First-principles data

Task: estimate the r2SCAN+rVV10 result for Pd3Ge2 in Cmcm.
Answer: volume per atom 15.6 A^3/atom

Task: estimate the DFT-r2SCAN result for Sc2GaV2O8 in C2/m.
Answer: volume per atom 10.8 A^3/atom

Task: estimate the r2SCAN+rVV10 result for Cu2BeGeTe4 in I-4.
Answer: volume per atom 25.3 A^3/atom

Q: What does DFT-r2SCAN give for HfGeSe in P4/nmm?
A: The volume per atom is 18.8 A^3/atom.
Measurements on it find a volume of 18.61 Å³/atom (diffraction).

Q: What does r2SCAN+U give for HoVO3 in Pnma?
A: The volume per atom is 11.1 A^3/atom.
In the lab, it shows a volume of 11.35 Å³/atom (diffraction).

Q: What does r2SCAN+rVV10 give for NaSb2Te4 in R-3m?
A: The volume per atom is 31.7 A^3/atom.

Task: estimate the r2SCANh result for IrVO5 in C2/c.
Answer: volume per atom 13.0 A^3/atom

Task: estimate the DFT-r2SCAN result for Mg2CoIr5B2 in P4/mbm.
Answer: volume per atom 12.8 A^3/atom

Q: What does r2SCAN+rVV10 give for Mn8Ge in Fmmm?
A: The volume per atom is 13.8 A^3/atom.

Task: estimate the DFT-HSE06 result for Y6Pt2C in P21/c.
Answer: volume per atom 24.7 A^3/atom

Q: What does DFT-r2SCAN give for Ti3Si4 in Cmcm?
A: The volume per atom is 14.6 A^3/atom.

Task: estimate the r2SCAN+rVV10 result for La2UTc2 in C2/c.
Answer: volume per atom 24.5 A^3/atom

Task: estimate the DFT-r2SCAN result for NpIrSn in Amm2.
Answer: volume per atom 21.6 A^3/atom

Q: What does DFT-PBEsol give for BaAgO2 in P4/mmm?
A: The volume per atom is 16.3 A^3/atom.

Q: What does DFT-r2SCAN give for TiCoGa in P-62m?
A: The volume per atom is 13.4 A^3/atom.

Task: estimate the DFT-r2SCAN result for MgHgCd2S4 in I-42m.
Answer: volume per atom 24.8 A^3/atom

Q: What does DFT-r2SCAN give for Na3BaGe3 in C2/m?
A: The volume per atom is 28.9 A^3/atom.

Q: What does DFT-r2SCAN give for Ti5VC3 in C2/m?
A: The volume per atom is 12.8 A^3/atom.

Q: What does DFT-r2SCAN give for Pt2CdZn in P4/mmm?
A: The volume per atom is 15.6 A^3/atom.
As measured, it has a volume of 15.22 Å³/atom (diffraction).

Task: estimate the r2SCAN+rVV10 result for half-Heusler YNiBi.
Answer: volume per atom 22.1 A^3/atom

Task: estimate the DFT-r2SCAN result for NiZnAl4 in I41/amd.
Answer: volume per atom 16.0 A^3/atom

Task: estimate the r2SCANh result for MgGa2O4 in P21/c.
Answer: volume per atom 11.9 A^3/atom

Q: What does r2SCAN+U+rVV10 give for YMoO3 in Pnma?
A: The volume per atom is 12.3 A^3/atom.

Task: estimate the r2SCANh result for Zn2Al2S5 in P21.
Answer: volume per atom 20.8 A^3/atom